crystal; symmetry; expt.; functional; result
AlAgLa2; Pmm2, no. 25; -; r²SCAN; "unscreened free-carrier plasma energy ħω_p 2.97 eV; lowest unscreened intraband plasma energy over electric-field directions 2.36 eV; lowest plasmon excitation energy 11.49 eV; plasmonic figure of merit −ε′/ε″ at 633 nm 0.28; absorptance averaged over the solar spectrum in the opaque limit 38 %; visible light transmittance of a 10 nm film 23 %"
Pb3LiK3O8; R-3m, no. 166; -; r2SCAN shifted to the HSE06 gap; "calculated E_onset − E_g 0.62 eV; direct-transition absorption onset at α = 10 × 10⁴ cm⁻¹ 3.55 eV; direct absorption coefficient at 589 nm 0.00 per μm; maximum theoretical PV efficiency for a 0.5-micrometer-thick absorber (direct absorption only) 4.9 %"
KBiNO3Cl3; P21/c, no. 14; volume = 20.47 Å³/atom (diffraction); r²SCAN; average volume per atom 21 Å³/atom
LiCrZrS4; Imma; -; HSE06; calculated band gap E_g 1.9 eV
CuAg2HF6; Pmn21, no. 31; -; r2SCAN+U; "average Bader volume per Ag atom 17.3 Å3; average Bader volume per Cu atom 10.9 Å3; average Bader volume per H atom 0.9 Å3; average Bader volume per F atom 14.0 Å3"
Co2Ba3O8; R-3m, no. 166; -; HSE06; "calculated minimum direct band gap 2.75 eV; calculated E_g (with SOC) 2.66 eV"
Er4BaSi5O17; P21/m, no. 11; -; r²SCAN; E(VB) − E(VB−1) 0.00 eV
LiAcC2O6; C2/c, no. 15; -; r²SCAN; formation energy -2.4 eV atom⁻¹
C2H8Cl3MnN; P21/c, no. 14; -; r2SCAN+rVV10; magnetization M 0.0 μ_B/atom
rhombohedral Li3In2P3O12; -; -; r²SCAN; "∂E_g/∂p 58.9 meV/GPa; calculated band gap volume deformation potential -5.55 eV; calculated hydrostatic deformation potential of the lowest direct gap (dE/d ln V) -6.16 eV; modulus of hydrostatic compression 94.2 GPa"
In2Ag8Sc; C2/m, no. 12; -; r²SCAN; "reflectance (λ = 450 nm) 69 %; reflectance (λ = 550 nm) 70 %; reflectance (λ = 633 nm) 70 %; reflectance (λ = 650 nm) 70 %"
PtY4Se2S; P2/m, no. 10; -; r²SCAN; mean interband ε″ (800–2500 nm) 20